First-principles data

According to SevenNet-0 (machine-learned potential), Ge1 Si9 [R3m] has a bulk modulus of 91 GPa.
According to DFT-PBEsol, MnRuPt4Al2 [R-3m] (remark: doubtful) has a lattice constant a of 4.286 Å, a lattice constant c of 21.82 Å, a density of 14.21 g/cm³ and a mean distance to the nearest neighbour of 2.553 Å.
According to PBE+D3, B5 Ga1 N4 P2 [Cm] (remark: doubtful) has a hole mass (harmonic mean over directions) of 0.451 m_e.
According to DFT-PBEsol, Al2 C3 Zr5 [R-3m] has a bulk modulus of 143 GPa.
At the rigid-ion Morse (force field) level, Ba2 O6 Sn1 Ti1 [P4/mmm] shows a volume of 13.4 Å³ per atom.
According to SevenNet-0 (machine-learned potential), Hg2 S1 Se1 [P3m1] has a volume of 28.9 Å³ per atom.
According to DFT-PBE, Bi1 Mn1 O3 [R3] (remark: not the ground state; doubtful: the cells may differ in a second way, such as a distortion that only some of them made, so their differences needn't come from the stated change) has a net moment of 0.20 μB per atom. When Bi1 Mn1 O3 (phase not stated) is measured, the saturation moment per atom is 0.72 μB (polycrystal, bulk).
According to DFT-PBE, As3 Cl1 I2 Sn6 [C2/m] has a volume of 30.5 Å³ per atom.
At the PBE+D3(BJ) level, WPBr [P-6m2] (on the lattice of WPCl) shows a mean distance to the nearest neighbour of 2.550 Å and a mean distance from the Br site to its 3 nearest neighbours of 2.634 Å.
At the MS2 level, Al5 C3 N1 [P63/mmc] shows a calculated band gap of 1.68 eV. As measured, Al5 C3 N1 (alloy, P63/mmc) has a band gap of 2.2 eV.
At the AM05 level, Ag1 Bi2 O7 Tl1 [I-4m2] (at 2.5 GPa) shows a density of states within about 0.4 eV of the Fermi level of 0.272 states/eV per atom.
According to DFT (LDA), Mg1 O2 Zn1 [P3m1] (remark: without LO-TO splitting) has a top optical phonon of 572 cm⁻¹.
According to DFT-PBEsol, Hf3 N5 Ti2 [R-3m] (-0.75% equibiaxial strain in (0001)) has a strain normal to the (0001) plane of 0.605 %.
According to GFN1-xTB (tight binding), beta-SiC (uniaxial [110] strain of -3%) has an energy relative to the unstrained cell of 11.56 meV/atom and a uniaxial stress, positive in tension of -11.03 GPa.
According to MACE-MPA-0 (machine-learned potential), Ba1 O2 Se1 Sn1 [P4/mmm] has a bulk modulus of 75 GPa.
At the PET-MAD-S 1.6 (machine-learned potential) level, InSc4Al2N7 [I4mm] (remark: without LO-TO splitting) shows a top optical phonon of 793 cm⁻¹.
According to PBE+D3(BJ), Ga1 In3 S1 Se3 [P3m1] (-0.8% equibiaxial strain in (0001)) has a volume of 26.8 Å³ per atom.
At the DFT (LDA) level, S6 Sn2 V1 [P-3m1] (+2% equibiaxial strain in (0001), other strain components zero) shows a calculated band gap of 0.00 eV.
At the DFT (LDA) level, O6 Pb3 Se1 [P21/m] shows a mean electron mass of 1.11 electron masses.
At the rev-vdW-DF2 level, Mg1 O3 Sn2 [P4/nmm] shows an energy of formation of -1.79 eV per atom.
At the SevenNet-l3i5 (machine-learned potential) level, Ni1 Ru11 [Pmm2] shows a volume of 13.8 Å³ per atom.
At the DFT-PBEsol level, Cd1 Li2 S4 Sn1 [Pmn21] (+1.2% equibiaxial strain in (001)) shows a volume of 22.7 Å³ per atom. In the lab, unstrained Cd1 Li2 S4 Sn1 (Pmn21) shows a volume of 22.48 Å³/atom (296 K, diffraction).
According to GW (G₀W₀@PBE), Al2 O6 Sr1 Zr1 [I-42m] has a calculated band gap of 4.48 eV.
According to LDA (VWN), Cu2 Sb2 Sr1 [P4/nmm] (+1% equibiaxial strain in (001)) has a density of states within about 0.2 eV of the Fermi level of 0.320 states/eV per atom.